{"compound": "Pd", "space_group": "Fm-3m", "system": "+2% biaxial strain in the (001) plane, other dimensions held", "method": "MS2", "DOS near EF (about ±0.2 eV) [states/eV per atom]": 1.997, "mean magnitude of the group velocity on the Fermi surface [10⁵ m/s]": 2.984}
{"compound": "CsYCdSe3", "space_group": "Cmcm", "system": "-1% biaxial strain in the (010) plane", "method": "PBE", "mean atomic volume [Å³/atom]": 32.4, "lab value": "unstrained CsYCdSe3 (Cmcm): volume = 30.91 Å³/atom (153 K, diffraction)"}
{"compound": "Ca3PH3", "space_group": "Pm-3m", "method": "PBEsol", "computed band gap [eV]": 2.24}
{"compound": "Pb3GeSn2", "space_group": "P3m1, no. 156", "system": "external pressure of 4 GPa", "method": "r2SCAN", "mean atomic volume [Å³/atom]": 33.3}
{"compound": "ZrWGe", "space_group": "P3m1, no. 156", "method": "PBE", "θD^el [K]": 232.1}
{"compound": "PtPdSi2", "space_group": "P2_1/m, no. 11", "system": "(010)-plane biaxial strain: -1%", "method": "rev-vdW-DF2", "DOS near EF (about ±0.2 eV) [states/eV per atom]": 0.220}
{"compound": "SiSn", "space_group": "R3m, no. 160", "system": "uniaxial ε_[11-20] = -2.25%, ε⊥ = 0", "method": "revPBE+D3(BJ)", "DOS near EF (about ±0.2 eV) [states/eV per atom]": 0.110}
{"compound": "In2GeSiO7", "space_group": "Cm, no. 8", "method": "rSCAN", "effective mass of electrons [m₀]": 0.32}